Calculated properties

formula & space group & case & functional & remark & ionization potential (IP) [eV] & experiment \\
\hline
Al₂PAs(11-20) slab & R3m & 13.8 Å thick & revPBE & - & 5.40 & - \\
c-silicon(0 0 1) slab & - & 5.5 Å thick hydrogen-passivated film & optB88-vdW & - & 5.59 & - \\
ZrGeTe4 & Cmc21 & (110) surface, 11.6 Å film & DFT-r2SCAN & - & 4.87 & - \\
Cd₂SeTe(11-20) slab & P3m1 & 13.3 Å thick & DFT-PBEsol & - & 5.41 & - \\
tin diselenide(0 0 1) slab & Fd-3m & 8.3 Å thick & PBEsol+D3(BJ) & - & 5.48 & - \\
β-gallium(III) selenide(0 1 0) slab & - & 11.7 Å thick & HSE06@PBE & - & 5.92 & - \\
BiSbTeSe2 & - & sheet & HSE06@PBE & doubtful & 5.76 & - \\
ScYN₂ & - & film with its surfaces parallel to the (110) planes, slab thickness ca. 10 Å, Miller indices {100} in the underlying cubic lattice, In substitution at the outermost Y positions & DFT-HSE06 & - & 4.51 & - \\
MoWO₆ & Amm2 & isolated sheet, layer count 1 & revPBE & doubtful & 7.89 & - \\
magnesium metasilicate(1 0 0) slab & C2/m & 20.7 Å thick & DFT-PBE & - & 6.48 & - \\
thortveitite-type Mg2As2O7 & C2/m & (110) surface, 5.2 Å film & DFT-r2SCAN & - & 8.05 & - \\
4H-SnS2 & P63mc & sheet, 2 layers & SCAN & - & 7.04 & SnS2 (P-3m1): ionisation energy = 6.54 eV \\
Zn₅HgTe₆(0 1 0) slab & Cm & 19.5 Å thick & HSE06@PBE & - & 5.49 & - \\
lithium bismuthate(11-20) slab & R-3c & 8.2 Å thick & DFT (LDA) & - & 7.39 & - \\
SnBaS₂(0 1 0) slab & P2₁/c & 18.7 Å thick & DFT-r2SCAN & - & 4.03 & - \\
SnGeSe₂ & P2₁/m & isolated sheet, layer count 1 & PBE0@PBE & - & 5.36 & - \\
GaInAs₂ & - & film with its surfaces parallel to the (100) planes, ~12 Å slab cut parallel to the {11-20} planes of the hexagonal parent structure & DFT-PBEsol & - & 5.00 & - \\
beta-GaS & P63/mmc & sheet, 2 layers & DFT (LDA) & - & 6.18 & GaS (P63/mmc): ionisation energy = 6.5 eV (ultraviolet photoemission in ultrahigh vacuum) \\
AlInN₂(1 0 0) slab & Pna2₁ & 14.3 Å thick & DFT (LDA) & - & 5.54 & - \\
GaInTe₅(1 0 0) slab & I-4 & 11.9 Å thick & DFT (LDA) & - & 5.52 & - \\
Hf₃S₄Se₂ & C2/m & isolated sheet, 2L & PBE+D3(BJ) & - & 5.81 & - \\
PtPdSe₂S₂ & P-1 & isolated sheet, 2L & HSE06@PBE & - & 5.90 & - \\
PbSn4SeTe4 & I4mm & (100) surface, 9.0 Å film & DFT-PBE & - & 4.58 & - \\
cubic BaCl2 & Fm-3m & (110) surface, 15.5 Å film & HSEsol & - & 7.16 & - \\
rutile germanium dioxide(1 0 0) slab & P4₂/mnm & 17.7 Å thick & DFT-PBEsol & - & 8.25 & - \\
monoclinic gallium(III) sulfide(0 1 0) slab & Cc & 9.8 Å thick & DFT-PBEsol & - & 6.09 & - \\
KNO3 phase IV & Pnma & (010) surface, 7.9 Å film & PBE+D3(BJ) & - & 6.06 & - \\
hexagonal GaTe & P63/mmc & sheet, 3 layers & PBEsol+D3(BJ) & - & 4.49 & GaTe (C2/m): ionisation energy = 4.95 eV \\
ZnSn₃O₄ & I4mm & isolated sheet, layer count 1 & PBE0@PBE & doubtful & 6.33 & - \\
aluminum nitride & P-6m2 & isolated sheet, 3L & rVV10 & - & 5.19 & AlN (P63mc): ionisation energy = 9.5 eV (air-exposed epitaxial film, unchanged after sputter and anneal, synchrotron ARUPS) \\
Hg2ZnTe3 & Imm2 & (010) surface, 20.6 Å film & DFT-PBE & - & 4.97 & - \\
AlGaInAs₃(0 1 0) slab & Imm2 & 8.2 Å thick & HSE06@PBE & - & 5.38 & - \\